Simulation summary

| Crystal | Space group | Functional | Energy of formation [eV/atom] | measured |
|---|---|---|---|---|
| rock-salt CsCl | Fm-3m | DFT-PBE | -2.02 | CsCl (Pm-3m): formation enthalpy -443.1 kJ/mol (298.15 K, evaluated thermochemical data) |
| Hf4CN2 | I4/mmm, no. 139 | DFT (LDA) | -1.72 | - |
| MoTi | Pm-3m, no. 221 | DFT (LDA) | -0.08 | - |
| HfTiCAs | P3m1, no. 156 | revTPSS | -0.85 | - |